Simulation summary

Crystal, Symmetry, System, Theory, V/N [A^3/atom], experiment
CaCN₂, R3̄m, pressurized to 2 GPa, DFT-PBEsol, 13.9, CaCN2 (R-3m) at ambient pressure: volume 14.54 Å³/atom (diffraction)
rock-salt SrTe, -, biaxially strained by -0.8% in the (001) plane, DFT-PBEsol, 35.7, -
AlB2-type ZrB2, P6/mmm, at 5 GPa, PET-OMAD-S (machine-learned potential), 9.9, ZrB2 (P6/mmm) at ambient pressure: volume 10.18 Å³/atom (diffraction)
AlAs, -, biaxially strained by -2.4% in the (110) plane, DFT-PBEsol, 22.1, unstrained AlAs (F-43m): volume 22.67 Å³/atom (diffraction)
In₂AlNAs₂, I4̄m2, -, DFT-PBE, 22.4, -
wurtzite InN, P63mc, +1.5% biaxial strain in the (0001) plane, PET-OMAD-S (machine-learned potential), 15.8, unstrained InN (P63mc): volume 15.39 Å³/atom (diffraction)
Al₂PSb, P4̄m2, under uniaxial strain of +1.2% in the [110] direction, PBEsol+D3(BJ), 23.9, -
La₃LuS₄, Pm3̄m, -, r2SCAN+rVV10, 23.8, -
MgGeN2, R3m, -1.2% biaxial strain in the (0001) plane, DFT-PBE, 12.2, -
AgAlO₂, P6₃/mmc, pressurized to 2 GPa, PET-OMat-S (machine-learned potential), 11.2, AgAlO2 (P63/mmc) at ambient pressure: volume 11.09 Å³/atom (diffraction)
Sn2GeSi, P-4m2, +3.6% biaxial strain in the (001) plane, DFT-PBEsol, 28.8, -
MgZn₂O₃, I4̄m2, -, PET-OMat-S (machine-learned potential), 12.3, -
KCaF3, Pm-3m, -, DFT-PBE, 17.9, -
scheelite SrWO₄, -, -, PET-OMAD-S (machine-learned potential), 14.4, -
alpha-Ti, P6₃/mmc, pressurized to 9 GPa, MEAM (force field), 16.4, Ti (P63/mmc) at ambient pressure: volume 17.66 Å³/atom (diffraction)
ScAlN2, P-4m2, -, DFT-PBEsol, 12.3, -
L12 AuCu3, Pm-3m, at 12 GPa, EAM (force field), 12.4, AuCu3 (Pm-3m) at ambient pressure: volume 13.08 Å³/atom (diffraction)
hexagonal NiTe, -, -, CHGNet 0.3.0 (machine-learned potential), 18.4, volume 18.15 Å³/atom (diffraction)
hexagonal WC, -, -, PET-MAD-S 1.6 (machine-learned potential), 10.5, volume 10.32 Å³/atom (diffraction)
B2 YZn, -, under uniaxial strain of +3% in the [001] direction, DFT (LDA), 21.0, unstrained YZn (Pm-3m): volume 22.90 Å³/atom (diffraction)
B2 RuAl, Pm-3m, -3% biaxial strain in the (001) plane, DFT-PBEsol, 12.8, unstrained RuAl (Pm-3m): volume 13.39 Å³/atom (diffraction)
NiAs-type NiBi, -, -, DFT-PBE, 19.8, -
AlBN2, P3m1, -, MACE-MPA-0 (machine-learned potential), 8.3, -
TaHf2C3, P-3m1, -, PET-OMat-S (machine-learned potential), 12.0, -